DFT results

Experiment gives HfO2 (phase not stated) a formation enthalpy of -1113 kJ/mol (298 K).
Task: estimate the LDA result for anatase HfO2 (I41/amd) (remark: doubtful: it includes the strain energy of another functional's geometry).
Answer: formation energy per atom -3.83 eV/atom

Task: estimate the GGA-PBEsol result for TaNbTe8 (P422).
Answer: formation energy per atom -0.31 eV/atom

Task: estimate the GGA-PBE result for SrFe2ZrO6 (P4/mmm).
Answer: formation energy per atom -1.94 eV/atom

Task: estimate the TPSS result for GeBi2Se2Te2 (R-3m) (remark: doubtful: it includes the strain energy of another functional's geometry).
Answer: formation energy per atom -0.02 eV/atom

Task: estimate the GGA-PBEsol result for Ti3SiC4 (P-43m).
Answer: formation energy per atom -0.05 eV/atom

Q: What does PET-OMat-S (machine-learned potential) give for Sn₄Ge₂Se₃Te₃ (P3m1)?
A: The formation energy per atom is -0.30 eV/atom.

Task: estimate the GGA-PBE result for Zr4CoNi3Si4 (Pm).
Answer: formation energy per atom -0.90 eV/atom

Task: estimate the GGA-PBE result for La2C3 (I-43d) (remark: doubtful: it includes the strain energy of another functional's geometry).
Answer: formation energy per atom -0.24 eV/atom

When RuSi (phase not stated) is measured, the formation enthalpy is -0.347 eV/atom (298 K).
Q: What does LDA give for ruthenium monosilicide (F4̄3m)?
A: The formation energy per atom is 0.37 eV/atom.

Task: estimate the r2SCAN+D3(BJ) result for α-cesium lead chloride.
Answer: formation energy per atom -1.81 eV/atom

Q: What does LDA give for Ti2Pt3Se10 (P-3m1) (remark: doubtful: it includes the strain energy of another functional's geometry)?
A: The formation energy per atom is -0.68 eV/atom.

Task: estimate the GGA-PBE result for Ca₂ZrTiO₆ (Fm3̄m).
Answer: formation energy per atom -3.12 eV/atom

Q: What does GGA-PBE give for Ba2HfPbO6 (P4/mmm)?
A: The formation energy per atom is -2.55 eV/atom.

Q: What does GGA-PBEsol give for Mn₃SO₆ (R3) (remark: doubtful)?
A: The formation energy per atom is -1.17 eV/atom.

Q: What does r2SCAN+D3(BJ) give for CdZnAl₄O₈ (Cm) (remark: doubtful: it includes the strain energy of another functional's geometry)?
A: The formation energy per atom is -2.70 eV/atom.

As measured, PbTiO3 (distorted CaTiO3 type, P4mm) has a formation enthalpy of -286.5 kcal/mol (298 K).
Q: What does WC give for cubic perovskite lead titanate?
A: The formation energy per atom is -2.49 eV/atom.

Q: What does r²SCAN give for VNiSi (F-43m) (remark: doubtful: it includes the strain energy of another functional's geometry)?
A: The formation energy per atom is -0.37 eV/atom.

Task: estimate the GGA-PBEsol result for CdMg3S2Se2 (Cmm2).
Answer: formation energy per atom -1.13 eV/atom

Task: estimate the r²SCAN result for Y₂ScInN₄ (Cccm).
Answer: formation energy per atom -1.51 eV/atom

In the lab, CdS (F-43m) shows a formation enthalpy of -147.6 kJ/mol (powder, 298 K, oxide melt drop solution calorimetry).
Task: estimate the PBE+D3 result for zinc-blende cadmium sulfide.
Answer: formation energy per atom -0.73 eV/atom

Task: estimate the GGA-PBEsol result for InAuP2 (R3m).
Answer: formation energy per atom 0.09 eV/atom

Q: What does r2SCAN+rVV10 give for Ga₄PAs₂Sb (Pmm2) (remark: doubtful: it includes the strain energy of another functional's geometry)?
A: The formation energy per atom is -0.35 eV/atom.

Q: What does GGA-PBE give for GeZrCSn (Pmm2)?
A: The formation energy per atom is 0.30 eV/atom.

Task: estimate the PET-OMat-S (machine-learned potential) result for ScMoC₂ (P6₃/mmc).
Answer: formation energy per atom -0.47 eV/atom